First-principles data

When MoTe2 (P21/m) is measured, a = 6.328, b = 3.477 Å (1T' monoclinic, 300 K, monoclinic setting, neutron powder diffraction, on the paper's own axes).
Task: estimate the r2SCAN+D3(BJ) result for 1T'-molybdenum(IV) telluride.
Answer: unit-cell parameter a 6.318 angstrom, lattice parameter b 3.492 angstrom and lattice constant c 14.04 angstrom

Experiment gives CuAlSe2 (I-42d) a = 5.617, c = 10.92 Å (chalcopyrite, 298 K) and a density of 4.7 g/cm³ (chalcopyrite).
Q: What does DFT-PBE give for chalcopyrite copper aluminum selenide?
A: The unit-cell parameter a is 5.647 angstrom, the lattice constant c is 11.16 angstrom, the crystal density is 4.639 g/cm3, the average distance from each atom to its closest neighbor is 2.433 angstrom and the minimum distance between any two atoms is 2.430 angstrom.

Q: What does DFT-PBE give for I-site Br (BrI) in NaCl-type rubidium iodide (1 of 16 replaced)?
A: The unit-cell parameter a is 7.458 angstrom, the mean dopant-site bond length (CN = 6) is 3.625 angstrom and the atomic volume change ΔΩ/Ω0 is -1.079 %.

Task: estimate the PBE+D3(BJ) result for Se-site P (PSe) (site 2 of 3) in HfPtSe3Te in P3m1 (biaxial ε∥ = -1% on (0001), 8.33% P).
Answer: unit-cell parameter a 3.753 angstrom, lattice constant c 11.39 angstrom, mean dopant-site bond length (CN = 3) 2.385 angstrom and atomic volume change ΔΩ/Ω0 -1.023 %

Q: What does DFT (LDA) give for ScAlN2 in P-6m2?
A: The unit-cell parameter a is 3.495 angstrom, the lattice constant c is 4.303 angstrom, the crystal density is 3.646 g/cm3, the average distance from each atom to its closest neighbor is 2.018 angstrom and the minimum distance between any two atoms is 2.018 angstrom.

Task: estimate the DFT-PBE result for Cu substituting for Pt in PtZn2 in Fm-3m (1 in 8).
Answer: unit-cell parameter a 5.964 angstrom, mean dopant-site bond length (CN = 8) 2.556 angstrom and atomic volume change ΔΩ/Ω0 -0.749 %

Q: What does DFT (LDA) give for Mg2ZnO3 in P-3m1?
A: The unit-cell parameter a is 2.957 angstrom and the lattice constant c is 14.47 angstrom.

Q: What does DFT-PBEsol give for Ga3AlP4 in Pmm2?
A: The unit-cell parameter a is 3.851 angstrom, the lattice parameter b is 7.707 angstrom and the lattice constant c is 5.439 angstrom.

Q: What does r2SCAN+D3(BJ) give for Sb-site Sn (SnSb) in antimony(III) bromide (SbBr3) in R-3 (1 of 8 replaced)?
A: The unit-cell parameter a is 7.101 angstrom, the lattice constant c is 19.10 angstrom, the mean dopant-site bond length (CN = 6) is 2.811 angstrom and the atomic volume change ΔΩ/Ω0 is -2.292 %.

Measurements on BaNiS2 (P4/nmm) find a = 4.44, c = 8.912 Å (300 K, synchrotron powder XRD) and a density of 4.94 g/cm³ (tetragonal, single crystal, directly measured density).
Task: estimate the DFT-PBEsol result for BaNiS2 in P4/nmm.
Answer: unit-cell parameter a 4.339 angstrom, lattice constant c 8.760 angstrom, crystal density 5.238 g/cm3, average distance from each atom to its closest neighbor 2.479 angstrom and minimum distance between any two atoms 2.260 angstrom

Task: estimate the DFT-PBE result for In substituting for Si (next to 2 Co, 2 Ni and 6 Si) in CoNi4Si10 in Immm (5% In).
Answer: unit-cell parameter a 3.863 angstrom, lattice parameter b 5.450 angstrom, lattice constant c 19.33 angstrom, mean dopant-site bond length (CN = 10) 2.658 angstrom and atomic volume change ΔΩ/Ω0 2.461 %

Task: estimate the r2SCAN+rVV10 result for WMo3SeTe7 in P3m1.
Answer: unit-cell parameter a 3.510 angstrom and lattice constant c 28.11 angstrom

Q: What does DFT-r2SCAN give for TiVSi2 in Pmmm?
A: The unit-cell parameter a is 3.443 angstrom, the lattice parameter b is 3.758 angstrom and the lattice constant c is 4.192 angstrom.

Task: estimate the PBE+D3(BJ) result for vanadium-site Cr (Cr_V) in WVS2Te2 in P-6m2 (1 of 4 replaced).
Answer: unit-cell parameter a 3.271 angstrom, lattice constant c 13.03 angstrom, mean dopant-site bond length (CN = 6) 2.627 angstrom and atomic volume change ΔΩ/Ω0 -0.033 %

When SrTiO3 (I4/mcm) is measured, a = 5.507, c = 7.796 Å (50 K).
Task: estimate the DFT-PBE result for tetragonal strontium titanium trioxide in I4/mcm.
Answer: unit-cell parameter a 5.557 angstrom and lattice constant c 7.897 angstrom

Q: What does DFT-PBEsol give for Si substituting for P (next to 2 Nb and 4 Ta) in Ta2Nb2P3N in C2 (8.33% Si)?
A: The unit-cell parameter a is 4.567 angstrom, the lattice parameter b is 11.10 angstrom, the lattice constant c is 4.556 angstrom, the mean dopant-site bond length (CN = 6) is 2.465 angstrom and the atomic volume change ΔΩ/Ω0 is 0.475 %.

Q: What does DFT-PBE give for a two-dimensional (2D) nanosheet of Ga2TeSe?
A: The unit-cell parameter a is 3.988 angstrom, the lattice parameter b is 23.27 angstrom and the vertical height h between the lowest and highest atoms is 5.327 angstrom.

Measurements on WN (P-6m2) find a = 2.893, c = 2.826 Å (delta, hexagonal) and a density of 15940 kg/m³ (hexagonal).
Q: What does DFT-PBEsol give for delta-WN in P-6m2?
A: The unit-cell parameter a is 2.843 angstrom, the lattice constant c is 2.875 angstrom, the crystal density is 16.32 g/cm3, the average distance from each atom to its closest neighbor is 2.182 angstrom and the minimum distance between any two atoms is 2.182 angstrom.

Task: estimate the DFT-PBEsol result for Al substituting for Fe in FeCoB2 in Pmn21 (12.5% Al).
Answer: unit-cell parameter a 3.001 angstrom, lattice parameter b 5.206 angstrom, lattice constant c 3.930 angstrom, mean dopant-site bond length (CN = 7) 2.223 angstrom and atomic volume change ΔΩ/Ω0 0.600 %

In experiments on YSeH (P-6m2), a = 3.833 Å.
Q: What does DFT-r2SCAN give for YSeH in P-6m2?
A: The unit-cell parameter a is 3.839 angstrom and the lattice constant c is 3.918 angstrom.

Task: estimate the DFT-PBEsol result for P substituting for Sb in Al2AsSb in P-4m2 (1 in 8).
Answer: unit-cell parameter a 4.156 angstrom, lattice constant c 5.883 angstrom, mean dopant-site bond length (CN = 4) 2.402 angstrom and atomic volume change ΔΩ/Ω0 -2.299 %

In experiments on Ca2NCl (R-3m), a = 3.666, c = 19.711 Å.
Q: What does DFT-PBEsol give for calcium nitride chloride (Ca2NCl) in R-3m?
A: The unit-cell parameter a is 3.614 angstrom, the lattice constant c is 19.58 angstrom, the crystal density is 2.916 g/cm3, the average distance from each atom to its closest neighbor is 2.543 angstrom and the minimum distance between any two atoms is 2.417 angstrom.

Task: estimate the DFT-PBEsol result for a slab model of the (001) surface of MoCo2B4 (roughly 12 angstroms thick).
Answer: unit-cell parameter a 3.006 angstrom, lattice parameter b 3.031 angstrom, average distance from each atom to its closest neighbor 1.923 angstrom and vertical height h between the lowest and highest atoms 10.59 angstrom

Measurements on Rh2O3 (R-3c) find a = 5.11, c = 13.82 Å (corundum type) and a density of 8.2 g/cm³ (hexagonal, 298 K).
Task: estimate the DFT-PBE result for Rh2O3 in R-3c.
Answer: unit-cell parameter a 5.204 angstrom, lattice constant c 14.10 angstrom, crystal density 7.648 g/cm3, average distance from each atom to its closest neighbor 2.060 angstrom and minimum distance between any two atoms 2.060 angstrom

In experiments on AlP (F-43m), a = 5.46 Å (cubic) and the density is 2.38 g/cm³ (298 K).
Q: What does DFT-PBE give for zinc-blende AlP in F-43m?
A: The unit-cell parameter a is 5.506 angstrom, the crystal density is 2.306 g/cm3, the average distance from each atom to its closest neighbor is 2.384 angstrom and the mean bond length at the Al site for 4-fold coordination is 2.384 angstrom.

Q: What does DFT-PBE give for MgCd3HgTe5 in Imm2?
A: The unit-cell parameter a is 4.682 angstrom, the lattice parameter b is 4.682 angstrom, the lattice constant c is 32.84 angstrom, the crystal density is 5.536 g/cm3, the average distance from each atom to its closest neighbor is 2.853 angstrom and the minimum distance between any two atoms is 2.824 angstrom.

Task: estimate the DFT-PBEsol result for luzonite-type Ga3InP4.
Answer: unit-cell parameter a 5.547 angstrom

As measured, CaCoSi2O6 (C2/c) has a = 9.806, b = 8.95, c = 5.243 Å (single crystal, single-crystal X-ray diffraction, on the paper's own axes).
Task: estimate the DFT-PBEsol result for CaCoSi2O6 in C2/c.
Answer: unit-cell parameter a 9.865 angstrom, lattice parameter b 8.833 angstrom, lattice constant c 5.181 angstrom, crystal density 3.833 g/cm3, average distance from each atom to its closest neighbor 1.734 angstrom and lattice parameter β (conventional cell) 105.4 °

Task: estimate the DFT-r2SCAN result for W-site Zr (ZrW) (next to 4 Ge and 6 Si) in WSiGe in Pmmn (x_Zr = 12.5%).
Answer: unit-cell parameter a 3.291 angstrom, lattice parameter b 8.079 angstrom, lattice constant c 6.584 angstrom, mean dopant-site bond length (CN = 10) 2.717 angstrom and atomic volume change ΔΩ/Ω0 2.406 %

Task: estimate the DFT-PBE result for As-site Si (SiAs) (site 3 of 4) in Ga5AlAs6 in R3 (1 of 12 replaced).
Answer: unit-cell parameter a 6.986 angstrom, lattice constant c 20.10 angstrom, mean dopant-site bond length (CN = 4) 2.428 angstrom and atomic volume change ΔΩ/Ω0 -0.260 %

Q: What does PBE+D3(BJ) give for Se-site Sb (SbSe) (site 3 of 3) in NbWSe3Te in P3m1 (1 of 12 replaced)?
A: The unit-cell parameter a is 3.410 angstrom, the lattice constant c is 12.86 angstrom, the mean dopant-site bond length (CN = 3) is 2.747 angstrom and the atomic volume change ΔΩ/Ω0 is 0.107 %.

Task: estimate the DFT-PBEsol result for Hf5C2N3 in C2/m.
Answer: unit-cell parameter a 5.578 angstrom, lattice parameter b 3.218 angstrom and lattice constant c 13.21 angstrom